DFT results

r2SCAN+rVV10 run on Hf5Ru4Ni (space group P4/mmm), (110) surface, 9.0 Å film finished: surface formation energy = 2.57 J/m²
DFT-LDA run on (11-20)-oriented PbSn2S3 surface (space group P-3m1, trigonal), 6.1 Å film finished: computed band-gap energy = 0.00 eV
AM05 run on Ca4Ga8Sn3Ge (space group I4/mmm, tetragonal) (remark: doubtful: it includes the strain energy of another functional's geometry) finished: E_f = -0.34 eV/atom
DFT (PBEsol) run on Zr3MoAl2N2 (space group P3m1), (11-20) surface, 6.4 Å film finished: near-Fermi-level density of states (DOS, window half-width ≈ 0.2 eV) = 0.649 states/eV per atom
DFT (r2SCAN) run on Mo5B2P (space group I4/mcm, tetragonal) finished: second-order elastic constant C33 = 380.4 GPa, second-order elastic constant C44 = 146.2 GPa, polycrystalline Poisson's ratio ν (Hill average) = 0.302, polycrystalline longitudinal sound velocity = 7.230 km s⁻¹, transverse elastic wave velocity in the polycrystal = 3.853 km s⁻¹, Debye temperature derived from elastic moduli = 554.3 K [measured: Debye temperature = 501 K (tetragonal Cr5B3 type, ceramic, calorimetric, heat capacity)]
DFT (r2SCAN) run on CuPbF6 (space group P-1, triclinic), aluminum atom occupying a copper lattice site (AlCu), 1 in 4 finished: lattice parameter a = 5.116 Å, length of lattice vector b = 5.141 Å, unit-cell parameter c = 5.551 Å, mean dopant–neighbour distance over the 6 closest atoms = 1.818 Å, volume change per atom = 0.234 %
DFT-LDA run on Sc2Al3Ge2, (100)-oriented slab, about 10 Å thick (on the ordered crystal's own axes), with Ga for the outermost Al finished: near-Fermi-level density of states (DOS, window half-width ≈ 0.2 eV) = 0.544 states/eV per atom
r2SCAN+D3(BJ)-ATM run on (101)-oriented MgIn2Po4 surface (space group I-42m, tetragonal), 17.1 Å film finished: computed band-gap energy = 0.70 eV
AM05 run on WPt6Zn (space group P4/mmm) finished: near-Fermi-level density of states (DOS, window half-width ≈ 0.4 eV) = 0.575 states/eV per atom
HLE16 run on Cd4MnSe4Te (space group I-4) finished: largest on-site spin moment = 4.560 μB
PET-MAD-S 1.6 (machine-learned potential) run on Sr2Pd2In3 (space group C2/m, monoclinic) finished: minimum optical phonon frequency ω_min at the Γ point (imaginary modes negative) = 72.10 cm⁻¹
WC run on (100)-oriented CsAlSe2 surface (space group C2/c, monoclinic), 10.6 Å film finished: computed band-gap energy = 2.27 eV
vdW-DF-cx run on (10-10)-oriented YSeF surface (space group P6_3/mmc, hexagonal), 3.5 Å film (remark: doubtful: it includes the strain energy of another functional's geometry) finished: surface formation energy = 0.76 J/m²
DFT (r2SCAN) run on LaCu2Zn2 (space group I4/mmm, tetragonal), neutral missing zinc atom (VZn), 25-atom cell, from the pure elements finished: defect formation enthalpy ΔHf = 1.07 eV
MACE-MPA-0 (machine-learned potential) run on TaNb2VN4 (space group P3m1, trigonal) finished: minimum optical phonon frequency ω_min at the Γ point (imaginary modes negative) = 83.90 cm⁻¹
vdW-DF-cx run on Fe3Ga2 (space group R-3m) (remark: doubtful: it includes the strain energy of another functional's geometry) finished: E_f = -0.07 eV/atom